Simulation summary

Q: What does PBEsol give for beta-SiC ((110) in-plane biaxial strain of +2%)?
A: The V/N is 10.7 A^3/atom.
As measured, unstrained SiC (F-43m) has a volume of 10.35 Å³/atom (diffraction).

Q: What does PBEsol give for trigonal BaAlGeH in P3m1, #156 ((0001) in-plane biaxial strain of -2%)?
A: The V/N is 20.2 A^3/atom.
As measured, unstrained BaAlGeH (P3m1) has a volume of 21.32 Å³/atom (300 K, diffraction).

Task: estimate the LDA result for rutile OsO₂.
Answer: V/N 10.3 A^3/atom
In the lab, it shows a volume of 10.75 Å³/atom (diffraction).

Task: estimate the PBEsol result for luzonite Ga3AlAs4 in P-43m.
Answer: V/N 22.7 A^3/atom

Q: What does r2SCAN give for tetragonal TiNbC₂ (titanium niobium carbide) in P4/mmm, #123?
A: The V/N is 10.7 A^3/atom.

Task: estimate the RPBE result for ZB InP.
Answer: V/N 27.1 A^3/atom
In the lab, it shows a volume of 25.41 Å³/atom (diffraction).

Q: What does PBEsol give for hexagonal LaP (lanthanum phosphide) in P6₃/mmc, #194?
A: The V/N is 27.5 A^3/atom.
As measured, LaP (Fm-3m) has a volume of 27.34 Å³/atom (diffraction).

Q: What does PBEsol give for rhombohedral intermetallic Ta₂Re₃ in R3̄m, #166?
A: The V/N is 15.7 A^3/atom.

Q: What does PBEsol give for zinc-blende ZnSe in F-43m (+0.8% biaxial strain in the (001) plane)?
A: The V/N is 22.5 A^3/atom.
Measurements on unstrained ZnSe (F-43m) find a volume of 22.55 Å³/atom (diffraction).

Task: estimate the LDA result for berndtite (SnS₂) in P3̄m1, #164.
Answer: V/N 21.8 A^3/atom

Task: estimate the LDA result for alpha-CuGaO₂ (at a pressure of 5 GPa).
Answer: V/N 10.5 A^3/atom
As measured, CuGaO2 (R-3m) at ambient pressure has a volume of 11.32 Å³/atom (diffraction).

Q: What does EAM (force field) give for TaW3 in Pm-3m?
A: The V/N is 17.6 A^3/atom.